First-principles data

AM05 gives NbNi3 [Pm-3m] an enthalpy of formation of -0.14 eV atom⁻¹. Experiment gives NbNi3 (Pmmn) a formation enthalpy of -127.2 kJ/mol (powder, calorimetry).

DFT (PBEsol) gives Sr3BSbO3 [P63/mmc] a lowest q = 0 optical phonon frequency ν_opt (minus sign if imaginary) of 59.29 1/cm, an ε_∞ (isotropic average) of 5.291, an average lattice thermal conductivity at room temperature of 2.692 W m⁻¹ K⁻¹, a lattice thermal conductivity perpendicular to the c axis at room temperature of 2.697 W m⁻¹ K⁻¹, a c-axis component of the lattice thermal conductivity tensor at room temperature of 2.681 W m⁻¹ K⁻¹ and an average lattice thermal conductivity of the isotopically pure crystal at room temperature of 2.725 W m⁻¹ K⁻¹.

hybrid DFT (HSE06) predicts that Cd3Mg2S3Se2 [R3m] (+3% isotropic strain within the (0001) plane) has a calculated electronic band gap of 1.96 eV.

optPBE-vdW gives SrCuO2 [Cmcm] (-1% biaxial strain in the (010) plane) (remark: doubtful: a missing or small moment may come from starting with too little spin, or none) a N(E) within ~0.2 eV of E_F of 0.184 states/eV per atom.

SevenNet-l3i5 (machine-learned potential) gives MnSr2O2Cl2 [I4/mmm] a G_VRH of 28.18 GPa, an E_Hill of 73.03 GPa, an elastic stiffness coefficient c11 of 120.2 GPa, an elastic stiffness coefficient c12 of 63.04 GPa, an elastic stiffness coefficient c13 of 30.59 GPa and an elastic stiffness coefficient c33 of 75.46 GPa.

DFT (PBEsol) predicts that Zn3CdS4 [P-4m2] (at the lattice parameters of CdZn3Se4) (remark: without LO-TO splitting) has a top zone-centre optical mode of 271 1/cm.

r²SCAN+rVV10 gives Sn3Se4Te2 [P-3m1] a lowest q = 0 optical phonon frequency ν_opt (minus sign if imaginary) of 17.03 1/cm.

MACE-MPA-0 (machine-learned potential) predicts that Au3Pt2 [R-3m] (under biaxial strain of +2% in the (0001) plane, other dimensions fixed) (remark: without LO-TO splitting) has a top zone-centre optical mode of 127 1/cm.

DFT-LDA predicts that RbK2Cu3Cl6 [C2/m] (remark: doubtful: it includes the strain energy of another functional's geometry) has an enthalpy of formation of -1.23 eV atom⁻¹.

DFT (r2SCAN) predicts that NiCuMoTi3 [I4/mmm] (+2% isotropic strain within the (110) plane) has a N(E) within ~0.4 eV of E_F of 1.070 states/eV per atom, an E_strained − E_unstrained of 6.144 meV/atom and a mean in-plane normal stress in the tension-positive convention of 3.558 GPa.

SevenNet-l3i5 (machine-learned potential) predicts that Sn3Ba2O8 [C2/m] has a G_VRH of 35.48 GPa, an E_Hill of 94.69 GPa, a Poisson's ratio from the Hill-averaged bulk and shear moduli of 0.335, a longitudinal sound velocity v_l (polycrystalline) of 4.987 km/s, a transverse elastic wave velocity in the polycrystal of 2.486 km/s and a θ_D from the mean sound velocity of 323.7 K.

hybrid DFT (HSE06) predicts that Ga2AgAsS2 [I-4m2] (at 1 GPa) has a calculated electronic band gap of 1.24 eV.